Calculated properties

With TPSS, we obtain for a neutral Y vacancy in YBe2N2Br in #187 (24-atom host supercell) (remark: doubtful) a density of states within about 0.4 eV of the Fermi level of 0.375 states/eV per atom. Calculations on a (11-20)-oriented CdGeN2 surface in #156 (9.8 Å thick film) with PBEsol yield a mean distance to the nearest neighbour of 1.910 Å, a distance between the film's outermost nuclei of 9.003 Å and a shortest distance between two atoms of 1.745 Å. With PBEsol, we obtain for TiFeCo2 in Fm-3m (remark: doubtful) a density of states within about 0.4 eV of the Fermi level of 1.016 states/eV per atom, a spin polarisation near the Fermi level of -24.39 %, a shear modulus (Hill average) of 73.17 GPa, a Young's modulus (Hill average) of 195.1 GPa, a Poisson's ratio (Hill average) of 0.333 and a longitudinal speed of sound in a polycrystal of 6.113 km/s. Calculations on a 2D form of tungstenite (WS2) in #194 (N = 3 layers) with LDA (VWN) yield a calculated smallest direct gap of 1.810 eV. In the lab, bulk WS2 (P63/mmc) shows a smallest direct gap of 1.97 eV (spectroscopic ellipsometry). With AM05, we obtain for a (001)-oriented MoW2Si6 surface in #21 (19.8 Å thick film) (remark: doubtful: it includes the strain energy of another functional's geometry) a surface energy of 2.3 J/m2. With PBE, we obtain for a (010)-oriented Al2GaP3 surface in #9 (17.5 Å thick film) a calculated smallest direct gap of 1.634 eV. With B3LYP, we obtain for a neutral B vacancy in BaB6 in #166 (+3% biaxial strain in the (111) plane, 28-atom supercell) (remark: doubtful) a net spin moment of the cell of 0.500 μB and a largest spin moment on one atom of 0.183 μB. Calculations on In3ScN4 in #215 with LDA yield a calculated band gap of 1.3 eV. With mBJ, we obtain for F on the O site (next to 1 Sc and 2 Ta) in TaScO4 in #119 (doped with 12.5% fluorine) (remark: doubtful: the cells may be in different spin or electronic states, so their differences needn't come from the stated change) a calculated widest gap near the Fermi level of 3.952 eV. Calculations on a neutral O vacancy (next to 1 Nb and 1 Ta) in NbTaO5 in #6 (+2.4% biaxial strain in the (001) plane of the ordered structure, 28-atom supercell, referenced to the pure elements) with PBE yield a formation energy of 5.5 eV. Calculations on Fe on the Pt site in PtBaSi in #198 (1 of 8 replaced) with MACE-MPA-0 (machine-learned potential) yield a substitution energy of 2.5 eV. With PBE, we obtain for a (100)-oriented Ag2PrSi2 surface in #139 (4.2 Å thick film) a work function of 3.8 eV.